formula	space group	case	functional	result	expt.
scheelite-type calcium tungsten oxide	-	-	PBE	total magnetic moment per atom 0.00 μB per atom	-
YAg (B2) system at a degree of Ag richness of 1	-	-	PBE surface energies in the Wulff construction	area fraction of {100} facets 5.85 %; proportion of the predominant facets 45.2 %	-
CaBi2ThO6	P-1	-	r2SCAN	volume per atom 16.6 Å3/atom	-
Mg-Ir-Sn compound MgIrSn	F-43m	-	r2SCAN	volume per atom 20.2 Å3/atom	-
cesium yttrium zinc selenide CsYZnSe3	Cmcm	-	r2SCAN	m_e* 0.65 mₑ	-
aluminum antimonate(100) slab	I41md	-	r2SCAN	VBM depth below vacuum 7.95 eV	-
CdZnGeO4	I212121	-	r2SCAN	mass density 5.70 g/cm³; E_coh 4.16 eV atom⁻¹	-
lead iron oxide PbFeO3	R3	-	r²SCAN+U	mass density 8.38 g/cm³; energy relative to competing phases 77 meV/atom	-
CsBaBi	P4/nmm	-	r²SCAN+rVV10	total magnetic moment per atom 0.00 μB per atom	-
yttrium rhodium silicide Y2RhSi3	P6/mmm	-	r2SCAN	enthalpy of formation -1.00 eV atom⁻¹	-
BaNi2Ga3	Cmcm	(100) surface, no spin	r2SCAN	surface energy per unit area 1.01 J m-2	-
Hf2Bi	C2/m	(001) surface	r²SCAN+rVV10	WF 3.80 eV	-
ThCl2F2	R-3m	-	r²SCAN+rVV10	total magnetic moment per atom 0.00 μB per atom	-
RbSnTeCl	Pmm2	-	HSE06	total magnetic moment per atom 0.00 μB per atom	-
ruthenium titanium germanide Ru2TiGe	Fm-3m	-	r2SCAN	total magnetic moment per atom 0.00 μB per atom	-
AcThB2C2	C2/m	-	r2SCAN	total magnetic moment per atom 0.00 μB per atom	-
strontium europium fluoride SrEuF4	P4/mmm	-	r2SCAN	mass density 5.37 g/cm³; energy relative to competing phases 0 meV/atom; E_coh 5.41 eV atom⁻¹	-
ThCr2Si2-type BaRh2As2	I4/mmm	-	PBE	volume per atom 21.7 Å3/atom	-
hexagonal Ni2In	P63/mmc	compare: mixture	LDA	DFT-LDA atomic volume 12.98 Å3/atom; E_form calculated within the LDA -0.063 eV atom⁻¹	volume 13.56 Å³/atom (diffraction)
barium platinum oxide Ba3PtO	Cmcm	-	r²SCAN+rVV10	calculated E_g 0.00 eV	-
strontium tin fluoride SrSnF4	P4/nmm	-	r²SCAN+rVV10	total magnetic moment per atom 0.00 μB per atom	-
SrCuPS4	Cc	-	r2SCAN	total magnetic moment per atom 0.00 μB per atom	-
rock-salt barium telluride(100) slab	Fm-3m	-	HSE06, with the vacuum from r²SCAN+rVV10	HSE06 ionisation potential (IP) 4.79 eV; electron affinity χ calculated with HSE06 2.49 eV	BaTe (cubic, Fm-3m): ionisation energy 4.8 eV (298 K, photoelectric threshold), electron affinity 1.43 eV (298 K)
CaRu2As2	I4/mmm	-	r²SCAN+rVV10	enthalpy of formation -0.73 eV atom⁻¹	-